With DFT-PBEsol, we obtain for Si substituting for As (next to 4 Al) in GaAl3P2As2 (space group Pm) (25% Si) a calculated largest eigenvalue gap in the neighborhood of the Fermi level of 0.633 eV and a calculated gap between the highest occupied and lowest unoccupied levels of 0.000 eV.
With HSEsol, we obtain for the (001) facet of zirconium(IV) oxide (ZrO$_2$) (space group Pnma) (19.4 Å thick film) an E$_{vac}$ − E$_{CBM}$ of 1.8 eV. As measured, ZrO2 (phase not stated) has an electron affinity of 2.07 eV.
Calculations on beta-quartz germanium(IV) oxide with DFT (LDA) yield an E$_{form}$ of -1.8 eV per atom. Measurements on GeO2 (phase not stated) find a formation enthalpy of -580 kJ/mol (298 K).
With DFT-PBEsol, we obtain for a neutral vacant In site (VIn) in InGaAlP$_3$ (space group P3m1) (24-atom supercell) an average outward breathing displacement of the defect's nearest neighbours of -0.327 angstrom and a max. displacement of host atoms of 0.384 angstrom.
With DFT-PBE, we obtain for titanium(IV) oxide(B) (space group C2/m) a volume per atom of 12 A^3/atom. In the lab, TiO2 (P42/mnm) shows a volume of 10.41 Å³/atom (diffraction).
Calculations on W$_2$MoO$_9$ (space group Cmmm) with LAK (remark: doubtful: it includes the strain energy of another functional's geometry) yield an E$_{form}$ of -2.3 eV per atom.
Calculations on Ti substituting for Sc (site 3 of 4) in YSc4InN6 (space group Cm) (1 in 8) with DFT-PBEsol yield a substitutional energy of 0.7 eV.
Calculations on a neutral vacant In site (VIn) (site 3 of 3) in ordered Sc$_{0.5}$In$_{0.5}$N (space group Amm2) (24-atom supercell) with DFT-PBE (remark: doubtful) yield a total spin moment per cell of 0.286 Bohr magnetons and a highest spin moment of any atom of 0.051 Bohr magnetons.
With PET-MAD-S 1.6 (machine-learned potential), we obtain for open-framework elemental silicon (Si24) a volume per atom of 22 A^3/atom. Experiment gives Si (Fd-3m) a volume of 20.02 Å³/atom (298 K, diffraction).
Calculations on TaN (space group P-62m) with DFT-PBE (remark: doubtful) yield a DOS within ~0.2 eV of E$_F$ of 0.095 states/eV per atom.
Calculations on ordered Sn$_{0.25}$Si$_{0.75}$O$_2$ (space group Cmmm) with HSE06@PBE yield a calculated largest eigenvalue gap in the neighborhood of the Fermi level of 5.510 eV and a calculated gap between the highest occupied and lowest unoccupied levels of 5.510 eV.
Calculations on a nanosheet of WMoSe$_3$Te (space group C2/m) (1-layer slab) with vdW-DF2 yield an electron band mass of 0.51 m_0.
With PW91, we obtain for the (010) facet of In$_3$P$_2$As (space group Imm2) (18.9 Å thick film) (remark: doubtful: it includes the strain energy of another functional's geometry) a surface energy of 0.6 J/m².
With DFT-PBEsol, we obtain for a nanosheet of ordered CrI$_{0.5}$Br$_{2.5}$ a mean nearest-neighbour distance of 2.503 angstrom, a thickness d from the bottommost to the topmost atom of 3.034 angstrom, an a-axis lattice constant of 6.324 angstrom, a unit-cell edge length b of 11.16 angstrom, an average distance d$_{avg}$ from I to the 2 nearest atoms of 2.668 angstrom and an average distance d$_{avg}$ from Br to the 2 nearest atoms of 2.483 angstrom.
Calculations on a nanosheet of ordered InSe$_{0.5}$S$_{0.5}$ (space group P$\bar{3}$m1) (1-layer slab) with DFT-HSE06 yield a calculated lowest direct band-gap energy E$_{dir}$ of 2.704 eV.
Calculations on substitutional Co on the Ru site (CoRu) in skutterudite LaRu$_4$P$_{12}$ (1-in-8 replacement) with DFT-PBEsol (remark: doubtful) yield a DOS within ~0.4 eV of E$_F$ of 0.174 states/eV per atom.
Calculations on a nanosheet of ZrPtS$_2$Se$_2$ (space group Pm) (1-layer slab) with HSE06@PBE (remark: doubtful) yield an ionization potential of 5.7 eV.
Calculations on substitutional S on the B site (SB) in Re$_7$B$_3$ (space group P6$_3$mc) (8.33% S substitution) with DFT-r2SCAN yield an a-axis lattice constant of 7.526 angstrom, a c-axis lattice parameter of 4.924 angstrom, an average distance from the dopant site to its 6 nearest neighbors of 2.304 angstrom and a volume change per atom of 1.271 %.
Calculations on the (110) surface of zinc-blende SiGe (space group F-43m) (5.9 Å film, hydrogen-capped) with DFT-PBE yield an E$_{vac}$ − E$_{CBM}$ of 3.2 eV.
With DFT-r2SCAN, we obtain for substitutional Cd on the Sn site (CdSn) in AgCu$_2$Sn (space group P$\bar{6}$m2) (1-in-8 replacement) a substitutional energy of 0.2 eV.
Calculations on Ti$_3$CrFe$_4$S$_8$ (space group P$\bar{3}$m1) with SevenNet-l3i5 (machine-learned potential) (remark: doubtful: it relaxed to a cell whose proportions differ from the given one's by over 8%) yield an elastic stiffness constant C$_{44}$ of 94.99 GPa, a highest Γ-point phonon frequency of the simulation cell of 367.6 cm^-1 and a TiFeS$_2$–CrFeS$_2$ mixing energy (P$\bar{3}$m1 endmembers as reference) of 8.548 meV/atom.
With DFT-r2SCAN, we obtain for the (111) surface of L12 TiCo3 (space group Pm-3m) (4.1 Å film) (remark: doubtful) a net magnetic moment μ of 0.8 Bohr magnetons per atom.
With DFT-PBEsol, we obtain for the (010) facet of BAlN$_2$ (space group Pmn2$_1$) (15.1 Å thick film) an E$_{vac}$ − E$_{CBM}$ of 4.6 eV.
With SevenNet-0 (machine-learned potential), we obtain for substitutional Ni (NiFe) in α-elemental iron (1-in-32 replacement) a substitutional energy of -0.3 eV.
Calculations on a neutral C interstitial in LaPt2Si2 (space group I4/mmm) (25-atom cell) with DFT-PBEsol yield a max. displacement of host atoms of 0.564 angstrom.
With optB88-vdW, we obtain for a nanosheet of ordered Ga$_{0.5}$Al$_{0.5}$Te (-0.8% in-plane biaxial strain) (remark: doubtful) an E$_{vac}$ − E$_{CBM}$ of 3.5 eV.
With DFT-PBE, we obtain for the (100) facet of CsTlP$_2$S$_6$ (space group Imm2) (7.1 Å thick film) an ionization potential of 5.4 eV.
Calculations on Nb$_2$WMoS$_8$ (space group Pmm2) with DFT-r2SCAN yield a DOS within ~0.4 eV of E$_F$ of 0.398 states/eV per atom.
Calculations on a (110)-oriented film of Au$_2$Al (~9 Å thick) with SCAN yield a work function φ of 4.9 eV.
Calculations on a neutral Nb-on-Ta antisite (NbTa) in ordered Ta$_{0.5}$Nb$_{0.5}$N (space group P$\bar{6}$m2) (48-atom supercell) with AM05 yield a DOS within ~0.4 eV of E$_F$ of 0.192 states/eV per atom.
With PBE+D3(BJ), we obtain for beta-PbO (space group Pbcm) a calculated lowest direct band-gap energy E$_{dir}$ of 2.200 eV. Measurements on PbO (P4/nmm) find a smallest direct gap of 2.84 eV (300 K, optical absorption).
Calculations on Si$_4$GeC$_3$ (space group P$\bar{4}$3m) with DFT-PBE yield a G$_{VRH}$ of 106.6 GPa, an aggregate Young's modulus Y (VRH) of 259.5 GPa, a SiGe–SiC mixing energy (F$\bar{4}$3m endmembers as reference) of 408.1 meV/atom, a VRH Poisson's ratio of 0.218, an empirically predicted hardness H$_V$ of 16.09 GPa and a longitudinal acoustic velocity (polycrystalline average) of 9.128 km/s.